Computed values

Compound  Symmetry  Case  Method  Remark  Result  measured
HfCu  Pm3̄m, no. 221  -  r²SCAN  doubtful  density of states within about 0.2 eV of the Fermi level 1.498 states/eV per atom  -
sinoite (disilicon dinitride oxide)  -  [001]–[100] shear strain: +4.5%  HSE06@PBE  -  calculated band gap 6.37 eV  -
α-quartz silicon(IV) oxide  P3₂21, no. 154  -  HSE06@PBE  -  calculated smallest direct gap 8.092 eV  SiO2 (P42/mnm): optical gap 8.75 eV (single crystal, 290 K, optical absorption threshold)
VTaO₅  Pm, no. 6  -  PBE  -  hole mass (harmonic mean over directions) 1.990 m_e  -
AlCuRuNb  Pmmm, no. 47  (001) biaxial strain, ε = +1.6%  r²SCAN  -  lattice constant a 3.147 Å; lattice constant b 4.317 Å; lattice constant c 4.355 Å; density 7.987 g/cm³; mean distance to the nearest neighbour 2.671 Å; shortest distance from Al to its first shell of neighbours 2.671 Å  -
ZnCdSeTe  P3m1  -  Stillinger-Weber (force field)  -  volume 28.0 Å³ per atom  -
In₂Zn₂O₅  P6₃/mmc, no. 194  -  PBE  -  mean electron mass 0.13 electron masses  -
NbTaSe₈  P422, no. 89  under biaxial strain of +2.4% in the (001) plane, other dimensions fixed  SCAN  -  density of states within about 0.2 eV of the Fermi level 0.259 states/eV per atom  -
Tl2PbO3  Cmcm  -  MACE-MPA-0 (machine-learned potential)  without LO-TO splitting  top optical phonon 529 cm⁻¹  -
Zr₃LaSi₄  Pm, no. 6  -  PBE  -  density of states within about 0.2 eV of the Fermi level 0.460 states/eV per atom  -
AlBAs₂  Pmma, no. 51  -  rev-vdW-DF2  -  energy of formation 0.38 eV per atom  -
Co₂RhFe₃  Pmma, no. 51  uniaxially strained by +1.6% along [001]  PBE  -  lattice constant a 5.764 Å; lattice constant b 2.879 Å; lattice constant c 8.866 Å; density 8.767 g/cm³; mean distance to the nearest neighbour 2.491 Å; shortest distance from Co to its first shell of neighbours 2.454 Å  -